Q: What does hybrid DFT (HSE06) give for the (010) surface of WO3 [P21/c] (ending in W over O, from the bulk band edges)?
A: The ionization potential (IP) is 9.48 eV.

Task: estimate the hybrid DFT (HSE06) result for the SrZnNi(PO4)2(010) surface [P-1, No. 2] (terminated by Zn over O, O, O, P and O, from the bulk band edges).
Answer: ionization potential (IP) 7.97 eV

Task: estimate the DFT (r2SCAN) result for the LaMg2ZnP3(10-12) surface [P6_3/mmc, No. 194] (terminated by a half-occupied layer of P over Mg, from the bulk band edges).
Answer: ionization potential (IP) 4.72 eV

Q: What does DFT (r2SCAN) give for the (110) surface of Rb2ZrMo3O12 [C2/c] (ending in O (out of RbMoO) over 2 O, RbMo (out of RbMoO) and RbO, from the bulk band edges)?
A: The ionization potential (IP) is 8.01 eV.

Task: estimate the r2SCAN+rVV10 result for the Cs2P3(001) surface [Fmmm, No. 69] (terminated by a half-occupied layer of Cs over P, from the bulk band edges) (remark: The ionisation energy lies outside the usual range, so it may be wrong).
Answer: ionization potential (IP) 1.40 eV

Q: What does DFT (r2SCAN) give for the Cu4Ga3AlSe8(001) surface [P1, No. 1] (terminated by Se over Ga, Se, Ga, Se, Cu, Se, Cu, Se and Ga, from the bulk band edges)?
A: The ionization potential (IP) is 5.14 eV.

Q: What does DFT (r2SCAN) give for the (100) surface of Ba2TaO5 [Pnma] (ending in BaO2 over O, Ta and Ba, from the bulk band edges)?
A: The ionization potential (IP) is 5.67 eV.

Q: What does DFT (r2SCAN) give for the CdZnSeS(11-20) surface [P3m1, No. 156] (terminated by CdZnSeS over CdZnSeS, from the bulk band edges)?
A: The ionization potential (IP) is 6.05 eV.

Task: estimate the hybrid DFT (HSE06) result for the (0001) surface of CaZn2P2 [P-3m1] (ending in Zn over P, from the bulk band edges).
Answer: ionization potential (IP) 4.68 eV
Experimentally, CaZn2P2 (P-3m1) has an ionisation energy of 5 eV (powder, photoelectron yield spectroscopy).

Task: estimate the DFT (r2SCAN) result for the SrAl12O19(10-12) surface [P6_3/mmc, No. 194] (terminated by O (out of AlO) over a half-occupied layer of Al, AlO, O, 3 Al, Al2O8, O, 5 O, Sr, Al (out of AlO) and Al3O2, from the bulk band edges).
Answer: ionization potential (IP) 6.48 eV

Task: estimate the hybrid DFT (HSE06) result for the (110) surface of AgZn2InTe4 [I-42m] (ending in AgInTe2 over Zn2Te2, from the bulk band edges).
Answer: ionization potential (IP) 5.43 eV

Task: estimate the DFT (r2SCAN) result for the (310) surface of Sr2LaCu2GaO7 [Ima2] (ending in Cu over Ga, from the bulk band edges).
Answer: ionization potential (IP) 4.07 eV

Q: What does DFT (r2SCAN) give for the CaRu2O6(10-10) surface [P-31m, No. 162] (terminated by 2 O over Ru, from the bulk band edges)?
A: The ionization potential (IP) is 6.92 eV.

Task: estimate the r2SCAN+rVV10 result for the Ag2FeSnSe4(100) surface [Pmn2_1, No. 31] (terminated by a half-occupied layer of Ag2Se2 over FeSnSe2, from the bulk band edges).
Answer: ionization potential (IP) 5.60 eV

Q: What does DFT (r2SCAN) give for the Mg3IrO6(11-20) surface [R-3, No. 148] (terminated by O over Mg, from the bulk band edges)?
A: The ionization potential (IP) is 6.33 eV.

Q: What does hybrid DFT (HSE06) give for the (010) surface of GaAl4P5 [Imm2] (ending in AlP over AlP, AlP and AlP, from the bulk band edges)?
A: The ionization potential (IP) is 6.07 eV.